{"formula": "GeSiAs2Cl2", "sg": "C2, No. 5", "xc": "PBE+D3", "remark": "without LO-TO splitting", "highest optical phonon frequency at Γ [cm-1]": 491}
{"formula": "Ti3Mo3C2P4", "sg": "P-3m1, No. 164", "xc": "r2SCAN", "density ρ [g/cm^3]": 6.011, "mean distance to the closest neighbouring atom [angstrom]": 2.347, "lattice constant a [angstrom]": 3.168, "lattice parameter c [angstrom]": 18.41, "⟨d_NN⟩ (P site, 6-fold coordination) [angstrom]": 2.469}
{"formula": "Y3Sc2In3N8 (yttrium scandium indium nitride)", "sg": "Pm, No. 6", "case": "uniaxial strain ε = -1.5% along [010]", "xc": "PBE", "m_e* [m₀]": 0.25}
{"formula": "TaVSe5 (tantalum vanadium selenide)", "sg": "I4mm, No. 107", "xc": "CHGNet 0.3.0 (machine-learned potential)", "average volume per atom [A^3/atom]": 39}
{"formula": "SnSi5C4Ge2", "sg": "P3m1, No. 156", "case": "(10-10)-plane biaxial strain: +1.5%, cell clamped out of plane", "xc": "LDA", "mean density of states in a window of roughly ±0.4 eV centred on E_F [states/eV per atom]": 0.166}
{"formula": "Mn-Ni-Pt compound MnNi6Pt", "sg": "P4/mmm, No. 123", "xc": "MACE-MPA-0 (machine-learned potential)", "lowest zone-center optical phonon frequency (negative if imaginary) [cm-1]": 114.6}
{"formula": "Ge2SiN4", "sg": "I-42d, No. 122", "xc": "PET-MAD-S 1.6 (machine-learned potential)", "average volume per atom [A^3/atom]": 11}
{"formula": "Ag3Sb", "sg": "Pmm2", "case": "+2% uniaxial strain along [001], other dimensions held", "xc": "LDA", "mean density of states in a window of roughly ±0.2 eV centred on E_F [states/eV per atom]": 0.299, "⟨v_F⟩ [10⁵ m/s]": 9.046}
{"formula": "ZrGeSiO6", "sg": "P2, No. 3", "case": "lattice fixed to that of TiGeSiO6", "xc": "r2SCAN", "remark": "doubtful", "hole effective mass (harmonic mean over directions) [m₀]": 2.503}
{"formula": "Pb3HfTi2O9 (lead hafnium titanium oxide)", "sg": "Cmmm, No. 65", "xc": "PBEsol", "formation energy [eV per atom]": -2.4}
{"formula": "MoPtS4 (molybdenum platinum sulfide)", "sg": "P2/m, No. 10", "xc": "rev-vdW-DF2", "density ρ [g/cm^3]": 6.251, "mean distance to the closest neighbouring atom [angstrom]": 2.415, "lattice constant a [angstrom]": 5.245, "b-axis length [angstrom]": 3.405, "lattice parameter c [angstrom]": 6.237, "angle between the a and c axes of the conventional cell [degrees]": 91.14}
{"formula": "Sc2InAl2N5 (scandium indium aluminum nitride)", "sg": "R-3m, No. 166", "xc": "LAK", "m_e* [m₀]": 0.59}
{"formula": "HfO2 (hafnium(IV) oxide)", "sg": "P42/nmc, No. 137", "xc": "PBE", "formation energy [eV per atom]": -3.6, "lab value": "HfO2 (phase not stated): formation enthalpy -1140 kJ/mol (298 K)"}
{"formula": "SiWO4", "sg": "Cmmm", "case": "on the lattice of SiGeO4", "xc": "PBEsol", "lowest zone-center optical phonon frequency (negative if imaginary) [cm-1]": -173.7}
{"formula": "face-centered cubic wolfram", "xc": "SevenNet-l3i5 (machine-learned potential)", "average volume per atom [A^3/atom]": 17, "lab value": "W (Im-3m): volume 15.85 Å³/atom (diffraction)"}
{"formula": "BiSbCr2O6", "sg": "R3, No. 146", "xc": "PBE", "lattice constant a [angstrom]": 5.567, "lattice parameter c [angstrom]": 14.37, "density ρ [g/cm^3]": 6.856, "mean distance to the closest neighbouring atom [angstrom]": 2.086}